| crystal | symmetry | case | functional | result | experiment |
|---|---|---|---|---|---|
| NbSb₂ | No. 12 | +1.6% biaxial strain in the (010) plane | MACE-MPA-0 (machine-learned potential) | atomic volume 23.0 Å3/atom | unstrained NbSb2 (C2/m): volume = 22.35 Å³/atom (diffraction) |
| VFeTiO₅ | No. 8 | - | PBEsol | highest spin magnetic moment among all atomic sites 3.237 Bohr magnetons | - |